Calculated properties

gamma''-NbNi3
functional: MS0
volume: 11.9 Å³/atom
measured: volume 12.14 Å³/atom (diffraction)

BCaCu (P-6m2, hexagonal)
functional: N12
remark: doubtful: it relaxed to a cell whose proportions differ from the given one's by over 8%
volume: 15.4 Å³/atom

ordered In0.25Ga0.25Al0.5N (Amm2, orthorhombic)
functional: MACE-MPA-0 (machine-learned potential)
volume: 12.1 Å³/atom

CdPbSe4Sn2 (C2/m, monoclinic)
functional: DFT (LDA)
volume: 25.2 Å³/atom

Hf2PdSi2 (Immm, orthorhombic)
functional: DFT (LDA)
volume: 15.9 Å³/atom

Al3As2B2P3 (R3m, rhombohedral), (0001) plane strained biaxially by +1.5%
functional: HSEsol
volume: 17.8 Å³/atom

AuRu (Fddd, orthorhombic)
functional: hybrid DFT (HSE06)
volume: 15.1 Å³/atom

eta-N2Ti3
functional: DFT (PBEsol)
volume: 10.9 Å³/atom

La2Pt2Mg (C2/m)
functional: hybrid DFT (HSE06)
volume: 23.9 Å³/atom

AlBPSb (R3m, rhombohedral)
functional: DFT (r2SCAN)
volume: 19.5 Å³/atom

F3MoNa3O3 (R3, rhombohedral)
functional: DFT (PBEsol)
volume: 13.3 Å³/atom
measured: volume 13.31 Å³/atom (diffraction)

CoSbSn (F-43m, cubic)
functional: DFT (PBEsol)
volume: 19.4 Å³/atom

GaIrV6 (Pm-3, cubic)
functional: r²SCAN-L
volume: 13.5 Å³/atom

silver iron sulfide (AgFeS2) (I-4, tetragonal)
functional: DFT (r2SCAN)
volume: 20.8 Å³/atom
measured: AgFeS2 (I-42d): volume 20.62 Å³/atom (diffraction)

Ag8Mo (I4/mmm, tetragonal)
functional: SevenNet-l3i5 (machine-learned potential)
volume: 18.2 Å³/atom

ordered InAlTe1.5S1.5 (Cm, monoclinic)
functional: BEEF-vdW
volume: 30.5 Å³/atom